crystal, symmetry, case, method, remark, result, observed
Sn3Cu2Ag10Sb, "Pm, monoclinic", uniaxial [010] strain of -0.8%, PBE, -, volume 18.7 Å³ per atom, -
Mo2TaCN2, "Amm2, orthorhombic", -, PBE, -, formation energy -0.58 eV per atom, -
In4O4SSe, Pmmm, +2% biaxial strain in the (001) plane, PBEsol, -, volume 17.8 Å³ per atom, -
Si2CGe, "Cm, monoclinic", "(010) plane strained biaxially by -3.6%, remaining dimensions unchanged", GFN1-xTB (tight binding), -, "density of states within about 0.2 eV of the Fermi level 0.049 states/eV per atom; energy relative to the unstrained cell 43.95 meV/atom; mean in-plane stress, positive in tension -12.95 GPa", -
ZnO, -, uniaxial [1-100] strain of +2%, r²SCAN+D3(BJ)-ATM, -, "hole mass (harmonic mean over directions) 0.567 m_e; energy relative to the unstrained cell 1.686 meV/atom; uniaxial stress, positive in tension 2.380 GPa", unstrained ZnO (P63mc): hole mass 0.59 m_e (overall value)
CdSeMoO6, -, sheet, r²SCAN, -, mean distance to the nearest neighbour 1.805 Å; height between the outermost atoms 7.838 Å; lattice constant a 5.185 Å; mean distance from the Se site to its 4 nearest neighbours 1.885 Å, -
Ti3WSi4, "Pmm2, orthorhombic", at p = 2 GPa, LDA, -, density of states within about 0.2 eV of the Fermi level 0.515 states/eV per atom, -
Zn4CdSnO6, "Cm, monoclinic", -, PBE, doubtful: the gap is so narrow that the bands may be inverted, electron effective mass 0.46 electron masses, -
AlInScN3, "Imm2, orthorhombic", uniaxial [001] strain of -1%, PBEsol, -, volume 10.7 Å³ per atom, -
TaLaP2F2, "R-3m, rhombohedral", -, r²SCAN, doubtful, density of states within about 0.2 eV of the Fermi level 0.033 states/eV per atom, -
SrZrN2, R-3m, -0.8% biaxial strain in the (0001) plane, LDA, -, strain normal to the (0001) plane 0.368 %, -
NiCo3Ge2, "Pm, monoclinic", -, vdW-DF-cx, -, magnetic moment 0.19 μB per atom, -
RhLaGe3, "I4mm, tetragonal", "(110) biaxial strain, ε = +1.5%", PBEsol, -, volume 19.8 Å³ per atom, -
GeSiO4, "P2, monoclinic", uniaxial [001] strain of -1.5%, PBEsol, -, "energy relative to the unstrained cell 0.481 meV/atom; uniaxial stress, positive in tension -0.849 GPa", -
V2Nb3TaN6, "P3m1, trigonal", "(0001) biaxial strain, ε = +0.75%", r²SCAN, -, lattice constant a 2.913 Å; lattice constant c 16.76 Å; density 8.703 g/cm³; mean distance to the nearest neighbour 2.176 Å; shortest distance from Ta to its first shell of neighbours 2.211 Å; longest distance from Ta to its first shell of neighbours 2.213 Å, -
monoclinic Cu2GeS3, Cc, -, PBEsol, doubtful: the gap is so narrow that the bands may be crossed or inverted, computed smallest direct gap 0.153 eV, "band gap 1.65 eV (powder, 295 K, quantum-efficiency edge)"